Simulation summary

Formula	Symmetry	Functional	Result	experimental value
TmLuO3	R32, #155	DFT-PBEsol	ρ 9.67 g/cm^3	-
CsKFe2O4	C222_1, #20	DFT-r2SCAN	net magnetization 0.0 μB/atom	-
CsBaSb	Pnma, #62	r2SCAN+rVV10	ρ 4.59 g/cm^3; energy above the lowest-energy combination of other phases -44 meV atom⁻¹; cohesive energy (E_coh) 2.95 eV atom⁻¹	-
LiZnPS4	P-42c	r2SCAN+rVV10	net magnetization 0.0 μB/atom	-
CuFeGe2O6	C2/c, #15	DFT-r2SCAN	atomic volume 11 Å^3/atom	-
RbAgSc2Se4	Cmcm, #63	r2SCAN+rVV10	ρ 5.03 g/cm^3; energy above the lowest-energy combination of other phases 97 meV atom⁻¹; cohesive energy (E_coh) 4.39 eV atom⁻¹	-
Ba2Sr5V2O11	I4/mmm	r2SCAN+U	site magnetic moment (max.) 0.76 μ_B; saturation magnetisation μ_0M_s 0.00 T; FM stabilisation energy against the most favourable competing order -68 meV per magnetic atom	-
zinc-blende MnSe	F-43m, #216	r2SCAN+rVV10	atomic volume 25 Å^3/atom	volume 24.64 Å³/atom (diffraction)
SrSO4	I4_1/a, #88	an optimally tuned hybrid (PBE-based, with a spin-orbit correction)	computed difference between the minimum direct gap and the fundamental gap with the optimally tuned hybrid functional 0.20 eV	-
LiSr2In	Fm-3m	DFT-r2SCAN	atomic volume 35 Å^3/atom	-
RbTiO2F	P4/mmm, #123	r2SCAN+rVV10	net magnetization 0.0 μB/atom	-
Cs2HgPdCl6	I4/mmm, #139	DFT-HSE06	computed band gap 2.9 eV	-
TlPdF3	Pm-3m, #221	DFT-r2SCAN	site magnetic moment (max.) 1.23 μ_B; saturation magnetisation μ_0M_s 0.00 T	-
Li4CuCl5	P2/c, #13	DFT-r2SCAN	net magnetization 0.0 μB/atom	-
TlCl2	I-42m	the RPA on the volume (on PBEsol's orbitals)	V0 (RPA) 33.48 Å^3/atom	-
La2O2Se	P-3m1, #164	DFT-r2SCAN	atomic volume 21 Å^3/atom	volume 20.44 Å³/atom (diffraction)
ThCuGa	P63/mmc	DFT-r2SCAN	G-modulus 53 GPa; elastic modulus (E) 136 GPa	-
ThO(CN2)	P21/m	DFT-HSE06	computed band gap 4.3 eV	-
PbTeS11	P1, #1	DFT-PBE	atomic volume 36 Å^3/atom	-
BaAu3	P63/mmc	DFT-PBE	computed band gap 0.0 eV	-
Cs3Au2I	Cmmm	r2SCAN+rVV10	energy above the lowest-energy combination of other phases 20 meV atom⁻¹	-
TlF	F-43m	DFT-PBE	net magnetization 0.0 μB/atom	-
Fr5Co2O7	Fmm2	r2SCAN+U	ρ 6.15 g/cm^3; energy above the lowest-energy combination of other phases 44 meV atom⁻¹	-
Y3Mn5Ni10	P6mm	r2SCAN+rVV10	ρ 7.29 g/cm^3; energy above the lowest-energy combination of other phases 128 meV atom⁻¹; cohesive energy (E_coh) 4.61 eV atom⁻¹; total density of states (TDOS) at EF 0.71 per eV per atom	-